r²SCAN run on Hg3Y (#221) finished: atomic volume = 23.9 Å3/atom [measured: Hg3Y (P63/mmc): volume 22.56 Å³/atom (diffraction)]
HSE06 run on potassium niobate (KNbO3) (#148) finished: electronic part of the relative permittivity (ε_el) = 3.38, frequency of the lowest Γ-point optical mode = 119 1/cm, top of the phonon spectrum at Γ with the LO–TO correction applied = 821 1/cm [measured: KNbO3 (Amm2): electronic permittivity 4.5 (single crystal, at 1060 nm, square of refractive index at 1.06 um)]
HSE06 run on NaO2Ta (#194) finished: calculated band gap = 2.35 eV
r²SCAN+rVV10 run on In2LiPt (#225) finished: D_calc = 10.38 g cm⁻³, formation energy ΔE_cp relative to the most competing phases = 13 meV per atom, energy of cohesion = 3.85 eV/atom, Fermi-level density of states = 0.22 per eV per atom
GGA-PBEsol run on Al2BaRh2 (#139) finished: E_f = -0.58 eV/atom
r²SCAN run on Ba2H6Ru (#225) finished: calculated Kane energy E_P of the lowest direct interband transition = 0.00 eV, calculated blueshift of the optical absorption onset from the electronic band gap = 0.43 eV
r²SCAN run on Na4RbSbSn (#160) finished: D_calc = 3.14 g cm⁻³, formation energy ΔE_cp relative to the most competing phases = 143 meV per atom, energy of cohesion = 1.86 eV/atom, Fermi-level density of states = 0.35 per eV per atom
r²SCAN+rVV10, for the best-conducting or the mean polarisation run on CaSb2Zn (#139) finished: lowest plasmon resonance energy (max-conductivity or avg. polarization) = 14.63 eV
Boltzmann equation in PET-MAD, on a structure that the potential relaxed and DFT didn't run on CsGeRbSe3 (#12), temperature: 300 finished: fractional contribution of the wave-like channel to κ_ph at T = 300 K from the BTE using a machine-learning potential (MLP) = 29 %, relative contribution of four-phonon processes to the scattering of heat-carrying modes at 300 K, from the Boltzmann transport equation with a machine-learned potential = 19 %, thermal-conductivity-weighted median phonon mean free path at 300 K from the BTE with a machine-learning interatomic potential = 5.7 nm
r²SCAN run on Co8Be3B6 (Cmmm), no spin finished: bulk modulus B_0 = 251 GPa
PBEsol, with HSE06's band energies run on 2H beta-gallium selenide, carriers: electrons finished: μ_e (best axis, full e–ph matrix elements) = 760 cm²/(V s), electron mobility μ_e parallel to the basal plane = 690 cm²/(V s), electron mobility along the c axis of a tetragonal, trigonal or hexagonal crystal = 760 cm²/(V s), n-type weighted mobility μ_n(m_d*/m_0)^(3/2) = 59 cm²/(V s), momentum relaxation time τ_m of electrons = 80 fs, thermopower magnitude at an electron density of 10¹⁸ cm⁻³ from the same model = 250 uV/K
r²SCAN run on O6Pb3Ti (#100) finished: static relative permittivity = 44.4
a learned potential, Reuss's bound at 300 K, on a structure that the potential relaxed and DFT didn't run on Zr5NiSb3 (P63/mcm) finished: Reuss bulk modulus at 300 K from a machine-learning interatomic potential = 127.1 GPa
r²SCAN run on AsLaNNi (#187) finished: atomic volume = 16.2 Å3/atom
r²SCAN, of the electrons alone, at long wavelengths run on indium fluoride (InF3) (#74) finished: refractive index (RI) = 1.457, optical anisotropy Δn = 0.007 [measured: InF3 (R-3c): refractive index 1.453 (at 589 nm, only one index listed)]
HSE06 run on calcium azide (Ca(N3)2) (#12) finished: calculated band gap = 5.16 eV
GGA-PBEsol run on In2O4PbZr2 (#164) finished: magnetic moment = 0.00 μ_B/atom
r²SCAN run on Ba2GeO6Sn (#225) finished: E_f = -2.40 eV/atom
r²SCAN run on AlBLi2S4 (#82) finished: D_calc = 2.15 g cm⁻³, energy of cohesion = 4.26 eV/atom
r²SCAN+rVV10 with independent particles and HSE06's gap, where absorption reaches 1 per μm run on GeLi2Te2 (#31), gap: HSE06, wavelength: 1550, thickness: 500 (remark: by direct transitions alone, 0.05 eV above the indirect gap) finished: photon energy at α = 1 × 10⁴ cm⁻¹ = 1.27 eV
r²SCAN+rVV10 run on Cs3RbO2 (R-3m) finished: magnetic moment = 0.00 μ_B/atom
HSE06 run on Cu2P2SSe (#4) finished: calculated band gap = 1.51 eV
r²SCAN+rVV10 run on CsNaS (#129) finished: atomic volume = 29.5 Å3/atom [measured: volume 30.43 Å³/atom (diffraction)]
r²SCAN+rVV10 run on OsTh (#221) finished: E_f = -0.09 eV/atom
r²SCAN+rVV10 run on NaO4RbSc2 (#10) finished: static relative permittivity = 24.4
r²SCAN+rVV10 run on tin(II) iodide (SnI2) (#12) finished: hole effective mass in the heaviest direction = 0.959 m_e, VB1–VB2 splitting at the VBM = 0.75 eV, limited electron density-of-states effective mass = 0.45 m_e
r²SCAN run on Na2P6Sr (#191) finished: E_f = -0.56 eV/atom
r²SCAN+rVV10 run on KAuPo (I-4m2) finished: magnetic moment = 0.00 μ_B/atom
linear response in PBEsol run on germanium triphosphide (GeP3) (#166) finished: λ_e-ph = 0.40
r²SCAN+rVV10 run on bismuth monochloride (BiCl) (#12) finished: atomic volume = 31.2 Å3/atom
r²SCAN+rVV10 run on AuLi10N3 (#187) finished: calculated band gap = 0.45 eV
r²SCAN run on Ba3NSn (#194) finished: root mean square Fermi velocity = 3.04 10⁵ m/s